We ran HSE06 on BaSrCuAs2 (No. 36) (remark: doubtful: this method may have relaxed the cell to another structure than the given one) and found that its electronic density of states near the Fermi level (within about 0.2 eV) is 0.509 states/eV per atom.

We ran LDA on Cr7Al2 (No. 164) and found that its electronic density of states near the Fermi level (within about 0.2 eV) is 0.800 states/eV per atom.

When ZrAgGa2 (No. 123) is calculated with MS2, the electronic density of states near the Fermi level (within about 0.2 eV) is 0.351 states/eV per atom and the average v_F is 6.451 10⁵ m/s.

We ran r2SCAN+rVV10+SOC on ZrCu2Ga (No. 225) (-2.25% uniaxial strain along [111]) and found that its electronic density of states near the Fermi level (within about 0.2 eV) is 0.279 states/eV per atom, its average v_F is 7.874 10⁵ m/s, its strain energy per atom is 4.374 meV/atom and its uniaxial normal stress (compression negative) is -4.591 GPa.

We ran MS2 on Mo2WAl (Fm-3m) and found that its electronic density of states near the Fermi level (within about 0.2 eV) is 0.857 states/eV per atom and its average v_F is 4.314 10⁵ m/s.

We ran HISS on HgNi (No. 221) (-2.25% biaxial strain in the (001) plane, other dimensions held) and found that its electronic density of states near the Fermi level (within about 0.2 eV) is 0.330 states/eV per atom, its average v_F is 10.38 10⁵ m/s, its strain energy per atom is 13.73 meV/atom and its average of the two in-plane principal stresses (tension taken as positive) is -7.101 GPa.

When V3C2N (No. 71) (+1.5% biaxial strain in the (001) plane, other dimensions held) is calculated with PBEsol, the electronic density of states near the Fermi level (within about 0.2 eV) is 0.637 states/eV per atom, the strain energy per atom is 9.391 meV/atom and the average of the two in-plane principal stresses (tension taken as positive) is 11.21 GPa.

When TiTaCo2Si2 (No. 38) (-3.6% biaxial strain in the (010) plane) is calculated with r2SCAN, the electronic density of states near the Fermi level (within about 0.2 eV) is 0.764 states/eV per atom, the strain energy per atom is 12.97 meV/atom and the average of the two in-plane principal stresses (tension taken as positive) is -3.483 GPa.

We ran revTPSS on SnSi7 (No. 156) and found that its electronic density of states near the Fermi level (within about 0.2 eV) is 0.094 states/eV per atom.

We ran HSE06 on TiW2Ir (No. 131) and found that its electronic density of states near the Fermi level (within about 0.2 eV) is 0.655 states/eV per atom.

When Ti2CoIr2CuGa2 (No. 115) is calculated with vdW-DF-cx, the electronic density of states near the Fermi level (within about 0.2 eV) is 0.593 states/eV per atom, the spin polarisation near the Fermi level is 29.38 % and the largest single-site spin moment (m_max) is 1.024 μ_B.

We ran r2SCAN+rVV10 on HfPdAgAl (No. 216) and found that its electronic density of states near the Fermi level (within about 0.2 eV) is 0.362 states/eV per atom and its average v_F is 5.523 10⁵ m/s.

When Zr3CN2 (No. 8) is calculated with PBEsol, the electronic density of states near the Fermi level (within about 0.2 eV) is 0.540 states/eV per atom, the arithmetic mean of the Voigt and Reuss shear moduli is 91.96 GPa, the Young's modulus (Voigt–Reuss–Hill average) is 242.6 GPa, the polarization-averaged intraband plasma energy is 3.394 eV, the product of resistivity and electron mean free path, averaged over directions is 15.07 10⁻¹⁶ Ω m² and the Poisson's ratio (Hill) is 0.319.

We ran SCAN+rVV10 on SrAg2P (No. 119) and found that its electronic density of states near the Fermi level (within about 0.2 eV) is 0.521 states/eV per atom and its average v_F is 3.800 10⁵ m/s.

We ran vdW-DF-cx on HfZr2TiN2 (No. 6) and found that its electronic density of states near the Fermi level (within about 0.2 eV) is 0.489 states/eV per atom.

We ran HSEsol on Ti3O (Cmmm) and found that its electronic density of states near the Fermi level (within about 0.2 eV) is 0.389 states/eV per atom and its average v_F is 4.102 10⁵ m/s.

When YPt2Sn (No. 225) is calculated with vdW-DF2, the electronic density of states near the Fermi level (within about 0.2 eV) is 0.507 states/eV per atom and the average v_F is 6.927 10⁵ m/s.

When Ta2W7 (No. 164) is calculated with HSE06, the electronic density of states near the Fermi level (within about 0.2 eV) is 0.281 states/eV per atom.

When Pt2CoAl3 (No. 123) (+1.5% uniaxial strain along [110]) is calculated with AM05, the electronic density of states near the Fermi level (within about 0.2 eV) is 0.596 states/eV per atom.

We ran LDA on Ti2Mo2Cu (No. 139) and found that its electronic density of states near the Fermi level (within about 0.2 eV) is 1.021 states/eV per atom.

We ran HSE06 on TiNiCuAl (No. 216) and found that its electronic density of states near the Fermi level (within about 0.2 eV) is 0.316 states/eV per atom and its average v_F is 4.411 10⁵ m/s.

When NiPdZn2As2 (P-4m2) (+1.5% uniaxial strain along [100], other dimensions held) is calculated with BEEF-vdW, the electronic density of states near the Fermi level (within about 0.2 eV) is 0.370 states/eV per atom, the strain energy per atom is 1.096 meV/atom and the uniaxial normal stress (compression negative) is 1.679 GPa.

We ran rSCAN on HfZn2Sb (No. 119) and found that its electronic density of states near the Fermi level (within about 0.2 eV) is 0.331 states/eV per atom and its average v_F is 5.891 10⁵ m/s.

We ran AM05 on TaZrCrMo3 (No. 160) and found that its electronic density of states near the Fermi level (within about 0.2 eV) is 0.682 states/eV per atom.

We ran PBEsol on Zr2TaRh (No. 123) and found that its electronic density of states near the Fermi level (within about 0.2 eV) is 0.885 states/eV per atom, its average v_F is 3.855 10⁵ m/s, its polarization-averaged intraband plasma energy is 4.939 eV, its bare in-plane plasma frequency ω_p,ab is 5.387 eV, its intraband plasma frequency ω_p (E ∥ c) is 3.890 eV and its product of resistivity and electron mean free path, averaged over directions is 9.565 10⁻¹⁶ Ω m².

When Mn3Ga (No. 225) is calculated with PBEsol (remark: not the ground state), the electronic density of states near the Fermi level (within about 0.2 eV) is 1.366 states/eV per atom, the average v_F is 1.535 10⁵ m/s, the spin polarisation near the Fermi level is 29.86 % and the largest single-site spin moment (m_max) is 1.181 μ_B. As measured, Mn3Ga (I4/mmm) has an ordered moment of 2 μB (powder, for Mn, neutron diffraction).

When ZrCoZn (No. 63) (-0.8% uniaxial strain along [001]) is calculated with r2SCAN, the electronic density of states near the Fermi level (within about 0.2 eV) is 0.542 states/eV per atom, the strain energy per atom is 0.475 meV/atom and the uniaxial normal stress (compression negative) is -1.312 GPa.

We ran r2SCAN on Nb2Pt (No. 140) and found that its electronic density of states near the Fermi level (within about 0.2 eV) is 0.861 states/eV per atom.

We ran rev-vdW-DF2 on TiAu2Zn (No. 225) and found that its electronic density of states near the Fermi level (within about 0.2 eV) is 0.547 states/eV per atom and its average v_F is 4.823 10⁵ m/s.

We ran OFR2 on Pd2CuAl4 (No. 123) and found that its electronic density of states near the Fermi level (within about 0.2 eV) is 0.285 states/eV per atom.

When MnFe2Co (No. 166) is calculated with HISS, the electronic density of states near the Fermi level (within about 0.2 eV) is 0.249 states/eV per atom, the spin polarisation near the Fermi level is -11.06 % and the largest single-site spin moment (m_max) is 4.238 μ_B.

When IrPd (No. 123) is calculated with HSE06, the electronic density of states near the Fermi level (within about 0.2 eV) is 0.853 states/eV per atom and the average v_F is 5.110 10⁵ m/s.